Calculated properties

Compound & Space group & Case & experiment & Functional & Remark & Result \\
\hline
monoclinic potassium nickel vanadium oxide KNiV$_{2}$O$_{7}$ & P2/c, #13 & - & - & PBE+U & - & largest single-site spin moment (m$_{max}$) 1.320 μ_B \\
ScAlO3 & R3 & R3 order with 50% unlike pairs & - & PBE & doubtful & m$_{e}$* 3.71 mₑ \\
tetragonal Cd$_{5}$S$_{2}$Se$_{2}$Te & I$\bar{4}$m2, #119 & +0.75% biaxial strain in the (100) plane & - & PET-MAD-S 1.6 (machine-learned potential) & - & average volume per atom 28.8 Å³ per atom \\
MoVP2I2 & P-6m2 & at 0.5 GPa & - & HSEsol & - & theoretical bandgap energy 0.00 eV \\
Mo4Cr2CN5 & P3m1 & -2.4% biaxial strain in the (0001) plane & - & PBEsol & - & near-Fermi-level density of states (DOS, window half-width ≈ 0.4 eV) 0.517 states/eV per atom; total energy per atom referenced to zero strain 24.04 meV/atom; average in-plane stress (tensile positive) -17.83 GPa \\
K2SnF6 & P-3m1 & - & - & PBEsol & - & ΔH$_{f}$ -2.75 eV per atom \\
monoclinic SiGe$_{2}$N$_{4}$ & P2$_{1}$/m, #11 & +0.5% biaxial strain in the (001) plane & - & r2SCAN & - & longest N bond length in the first coordination shell 1.856 angstrom; strain component in the direction normal to (001) -0.379 % \\
SnGeBi$_{4}$Te$_{8}$ & - & 2D sheet, +1% uniaxial strain along a shortest lattice vector & - & HSE06 & - & theoretical minimum direct band gap 1.295 eV \\
orthorhombic barium titanium tin oxide Ba$_{3}$Ti$_{2}$SnO$_{9}$ & Cmmm, #65 & - & - & rigid-ion Morse (force field) & without LO-TO splitting & highest optical phonon frequency at Γ 696 cm⁻¹ \\
Sr2CoMoO6 & Fm-3m & at 2 GPa & - & PBEsol & - & largest single-site spin moment (m$_{max}$) 2.570 μ_B \\
orthorhombic titanium molybdenum nitride Ti$_{3}$MoN$_{4}$ & Cmmm, #65 & - & - & PET-OMat-S (machine-learned potential) & - & K$_{0}$ 287 GPa \\
wurtzite CdS & P6$_{3}$mc, #186 & - & CdS (F-43m): highest zone-centre phonon = 246 cm⁻¹ (film, 4.1 nm, 100 K, in situ resonant Raman) & PBE & without LO-TO splitting & highest optical phonon frequency at Γ 281 cm⁻¹ \\
WNbSe3Te & P3m1 & +2% biaxial strain in the (0001) plane & - & rev-vdW-DF2 & - & near-Fermi-level density of states (DOS, window half-width ≈ 0.2 eV) 0.517 states/eV per atom; total energy per atom referenced to zero strain 9.426 meV/atom; average in-plane stress (tensile positive) 3.440 GPa \\
hexagonal calcium zinc oxide CaZnO$_{2}$ & P$\bar{6}$m2, #187 & - & - & PBE & - & minimum optical phonon frequency ω$_{min}$ at the Γ point (imaginary modes negative) -143.8 cm⁻¹ \\
hexagonal Ni$_{2}$AsBi & P$\bar{6}$m2, #187 & -0.75% biaxial strain in the (0001) plane & - & PBEsol & - & strain component in the direction normal to (0001) 1.140 % \\
tetragonal rubidium silver oxide RbAgO & I4/mmm, #139 & - & - & PW91 & doubtful: it includes the strain energy of another functional's geometry & ΔH$_{f}$ -0.81 eV per atom \\
orthorhombic calcium strontium titanium oxide CaSrTi$_{2}$O$_{6}$ & Pmm2, #25 & +0.75% uniaxial strain along [100] & - & rigid-ion Morse (force field) & doubtful & total energy per atom referenced to zero strain 0.387 meV/atom; uniaxial tensile stress (negative in compression) 1.390 GPa \\
rhombohedral intermetallic IrCu$_{6}$Al & R$\bar{3}$m, #166 & -1% biaxial strain in the (0001) plane & - & r2SCAN & - & average volume per atom 12.1 Å³ per atom \\
hexagonal hafnium zirconium nitride Hf$_{5}$ZrN$_{6}$ & P$\bar{6}$m2, #187 & at 16 GPa & - & r2SCAN & - & near-Fermi-level density of states (DOS, window half-width ≈ 0.4 eV) 0.221 states/eV per atom \\
tetragonal zinc germanide Zn$_{3}$Ge$_{2}$ & P4/mbm, #127 & - & - & PBE & - & ΔH$_{f}$ 0.24 eV per atom \\
rhombohedral InAlPSb & R3m, #160 & +2% uniaxial strain along [11-20] & - & PBE & - & strain averaged over the two transverse directions -0.493 % \\
tetragonal VOCl$_{3}$ & P4$_{2}$/mnm, #136 & at 1.5 GPa & - & rev-vdW-DF2 & doubtful & reciprocal of the direction-averaged inverse hole effective mass 1.178 mₑ \\
cubic Li$_{3}$Bi & Fm$\bar{3}$m, #225 & +2.4% biaxial strain in the (001) plane & - & PBE & doubtful: the gap is so narrow that the bands may be inverted & reciprocal of the direction-averaged inverse hole effective mass 0.164 mₑ \\
cubic manganese nitride Mn$_{4}$N & Pm$\bar{3}$m, #221 & -2.4% biaxial strain in the (111) plane & unstrained Mn4N (Pm-3m): volume = 11.57 Å³/atom (diffraction) & PBEsol & - & average volume per atom 9.7 Å³ per atom \\